DFT results

1. TiBiCo2O6 (R3, #146): GGA-PBEsol D_calc 7.346 g/cm^3, mean nearest-neighbor separation 1.964 Å, lattice parameter along the a axis 5.136 Å, c-axis lattice parameter 13.97 Å, mean distance between the cobalt site and the 6 closest atoms 1.994 Å
2. LiBiBr4 (C2/m, #12): PBE+D3(BJ) D_calc 4.997 g/cm^3, mean nearest-neighbor separation 2.780 Å, lattice parameter along the a axis 12.84 Å, cell parameter along the b axis 4.048 Å, c-axis lattice parameter 6.931 Å, conventional unit-cell parameter β 98.84 degrees
3. FeAs (P63/mmc): GGA-PBEsol D_calc 7.998 g/cm^3, mean nearest-neighbor separation 2.405 Å, lattice parameter along the a axis 3.600 Å, c-axis lattice parameter 4.838 Å, mean distance between the iron site and the 8 closest atoms 2.408 Å; vs experimental value: FeAs (Pnma): density = 7.83 g/cm³
4. Ti2NiAl3 (Pmm2, #25): GGA-PBEsol D_calc 4.480 g/cm^3, mean nearest-neighbor separation 2.680 Å, lattice parameter along the a axis 3.798 Å, cell parameter along the b axis 3.880 Å, c-axis lattice parameter 11.84 Å, mean distance between the nickel site and the 12 closest atoms 2.713 Å
5. Cu2TiP2Cl2 (Fmm2, #42): PBE+D3(BJ) D_calc 3.668 g/cm^3, mean nearest-neighbor separation 2.218 Å, lattice parameter along the a axis 6.040 Å, cell parameter along the b axis 8.117 Å, c-axis lattice parameter 11.37 Å, mean distance between the titanium site and the 4 closest atoms 2.309 Å
6. ordered Ta0.25Nb0.75P (R-3m, #166): r²SCAN D_calc 7.472 g/cm^3, mean nearest-neighbor separation 2.523 Å, lattice parameter along the a axis 3.583 Å, c-axis lattice parameter 34.99 Å, mean distance between the phosphorus site and the 6 closest atoms 2.531 Å
7. LaPd2P2 (I4/mmm): GGA-PBE D_calc 7.719 g/cm^3, mean nearest-neighbor separation 2.552 Å, lattice parameter along the a axis 4.219 Å, c-axis lattice parameter 9.998 Å, mean distance between the lanthanum site and the 16 closest atoms 3.232 Å; vs experimental value: a = 4.188, c = 9.857 Å
8. NiB (Pnma, #62): GGA-PBE (remark: doubtful) D_calc 7.106 g/cm^3; vs experimental value: NiB (CrB type, Cmcm): density = 7.13 g/cm³
9. BaCaMn2O6 (P4/mmm): GGA-PBE (remark: not the ground state) D_calc 5.563 g/cm^3, mean nearest-neighbor separation 2.079 Å, lattice parameter along the a axis 5.465 Å, c-axis lattice parameter 3.831 Å, mean distance between the manganese site and the 6 closest atoms 1.928 Å
10. Cu6InAuS4 (R-3, #148): GGA-PBEsol D_calc 7.066 g/cm^3, mean nearest-neighbor separation 2.410 Å, lattice parameter along the a axis 5.713 Å, c-axis lattice parameter 20.48 Å, mean distance between the copper site and the 8 closest atoms 2.629 Å
11. ordered In0.4Ga0.6Sb0.4As0.6 (Imm2, #44): GGA-PBE D_calc 5.273 g/cm^3, mean nearest-neighbor separation 2.612 Å, lattice parameter along the a axis 4.322 Å, cell parameter along the b axis 4.322 Å, c-axis lattice parameter 30.59 Å, mean distance between the antimony site and the 4 closest atoms 2.736 Å
12. Nb2CrN3 (P-6m2, #187): r²SCAN D_calc 7.747 g/cm^3, mean nearest-neighbor separation 2.155 Å, lattice parameter along the a axis 2.892 Å, c-axis lattice parameter 16.57 Å, mean distance between the chromium site and the 6 closest atoms 2.089 Å
13. Pb3Si3C4Ge2 (P3m1, #156): rev-vdW-DF2 D_calc 6.993 g/cm^3, mean nearest-neighbor separation 2.151 Å, lattice parameter along the a axis 3.411 Å, c-axis lattice parameter 21.20 Å, mean distance between the Pb site and its first-shell neighbors 2.231 Å
14. ordered Mg2Sn0.5Si0.5O4 (C2/m, #12): GGA-PBEsol D_calc 4.146 g/cm^3, mean nearest-neighbor separation 1.900 Å, lattice parameter along the a axis 10.32 Å, cell parameter along the b axis 5.917 Å, c-axis lattice parameter 5.978 Å, conventional unit-cell parameter β 125.2 degrees
15. MnFePt (P3m1, #156): GGA-PBEsol (remark: not the ground state) D_calc 12.63 g/cm^3, mean nearest-neighbor separation 2.572 Å, lattice parameter along the a axis 2.714 Å, c-axis lattice parameter 6.307 Å, mean distance between the platinum site and the 12 closest atoms 2.690 Å
16. B2NP (P3m1, #156): GGA-PBE D_calc 3.124 g/cm^3, mean nearest-neighbor separation 1.700 Å, lattice parameter along the a axis 2.897 Å, c-axis lattice parameter 4.871 Å, mean distance between the phosphorus site and the 4 closest atoms 1.884 Å
17. ordered Mg0.375Zn0.625O (P3m1, #156), P3m1 atomic arrangement with 38% mixed pairs: GGA-PBEsol D_calc 4.619 g/cm^3, mean nearest-neighbor separation 1.973 Å, lattice parameter along the a axis 3.259 Å, c-axis lattice parameter 20.63 Å
18. Pb4PtO6 (R-3c, #167): GGA-PBEsol D_calc 10.41 g/cm^3, mean nearest-neighbor separation 2.175 Å, lattice parameter along the a axis 9.972 Å, c-axis lattice parameter 12.45 Å, mean distance between the Pb site and its first-shell neighbors 2.702 Å
19. Nb2B (I4/mcm, #140): GGA-PBEsol D_calc 8.111 g/cm^3, mean nearest-neighbor separation 2.455 Å, lattice parameter along the a axis 5.745 Å, c-axis lattice parameter 4.878 Å, mean distance between the niobium site and the 15 closest atoms 2.844 Å
20. TlCd (P4/mmm): GGA-PBEsol D_calc 10.45 g/cm^3, mean nearest-neighbor separation 3.270 Å, lattice parameter along the a axis 3.331 Å, c-axis lattice parameter 4.535 Å, mean distance between the thallium site and the 12 closest atoms 3.290 Å
21. alpha-cristobalite AlPO4: r²SCAN D_calc 2.292 g/cm^3, mean nearest-neighbor separation 1.559 Å, lattice parameter along the a axis 7.102 Å, cell parameter along the b axis 7.112 Å, c-axis lattice parameter 6.998 Å, minimum nearest-neighbour distance for Al 1.736 Å; vs experimental value: density = 2.28 g/cm³ (orthorhombic (pseudotetragonal), calculated from X-ray cell), a = 7.103, b = 7.096, c = 7.011 Å (orthorhombic alpha-cristobalite type, C2221 setting, powder XRD, on the paper's own axes)
22. HfTiO4 (Pmma), Pmma order with 0% unlike pairs: GGA-PBEsol D_calc 4.347 g/cm^3, mean nearest-neighbor separation 1.884 Å, lattice parameter along the a axis 3.883 Å, cell parameter along the b axis 6.219 Å, c-axis lattice parameter 9.186 Å; vs experimental value: HfTiO4 (Pbcn): density = 7.21 g/cm³
23. YGaO3 (R-3c, #167): GGA-PBE D_calc 6.038 g/cm^3, mean nearest-neighbor separation 2.039 Å, lattice parameter along the a axis 5.492 Å, c-axis lattice parameter 13.05 Å, mean distance between the yttrium site and the 3 closest atoms 2.217 Å
24. ordered VS1.75Se0.25 (R3m, #160): GGA-PBE D_calc 3.885 g/cm^3, mean nearest-neighbor separation 2.336 Å, lattice parameter along the a axis 6.835 Å, c-axis lattice parameter 16.07 Å, mean distance between the vanadium site and the 6 closest atoms 2.389 Å